Calculated properties

| formula | symmetry | case | method | theoretical energy band gap [eV] | expt. |
|---|---|---|---|---|---|
| YBiCo2Se5 (yttrium bismuth cobalt selenide) | P2_1/m | - | r2SCAN+rVV10 | 0.5 | - |
| YAl2O3N | Cmcm | - | r2SCAN | 2.9 | - |
| SrLa2MnO6 (strontium lanthanum manganese oxide) | C2/c | - | r2SCAN+U | 2.5 | - |
| Li4ZnBeO4 (lithium zinc beryllium oxide) | I-42m | - | r2SCAN | 4.7 | - |
| Ra2RhO5 (radium rhodium oxide) | Pnma | - | HSE06 | 1.6 | - |
| ZnFeInO4 | R3m | - | r2SCAN+U | 1.9 | - |
| Cs4Sn2Ge7 (cesium tin germanide) | Fmm2 | - | HSE06 | 1.5 | - |
| CoTa2O7 (cobalt tantalum oxide) | P-1 | - | HSE06+D3 | 1.9 | - |
| LiNi2Pd9Te2 (lithium nickel palladium telluride) | P4/mmm | - | r2SCAN | 0.0 | - |
| La4Fe6O15 (lanthanum iron oxide) | Cm | - | HSE06 | 3.3 | - |
| Ga3Al10O17 (gallium aluminum oxide) | Cm | - | r2SCAN | 0.0 | - |
| intermetallic VCr3Ni3 | Pm | - | r2SCAN | 0.0 | - |
| K2Pt3TiCl12 (potassium platinum titanium chloride) | P-1 | start: HSE06 | GW (G0W0 from HSE06) | 3.9 | - |
| VSb3S6 | C2/m | - | r2SCAN+rVV10 | 0.4 | - |
| Na6Ag6ClF23 | Cm | - | HSE06 | 2.4 | - |
| YMn2GaZr2N6 | Cm | - | HSE06 | 2.7 | - |
| GeTcO4 | Pmn21 | - | HSE06 | 2.6 | - |
| TaN2 | P-6m2 | - | r2SCAN | 0.0 | - |
| SnCF8 | P-42_1m | - | r2SCAN+rVV10 | 3.7 | - |
| intermetallic Ni3Ga3Sn4 | Im-3m | - | r2SCAN | 0.0 | - |
| GeS | P6_3mc | - | HSE06 | 2.6 | GeS (Pnma): band gap = 1.59 eV (single crystal, room-temperature absorption) |
| Ag2Zn2O5 (silver zinc oxide) | P1 | - | r2SCAN | 0.1 | - |
| Li3Mn4CuP4 (lithium manganese copper phosphide) | Pccm | - | r2SCAN | 0.5 | - |
| Cu4O (copper oxide) | P6_3/mmc | - | r2SCAN | 0.0 | - |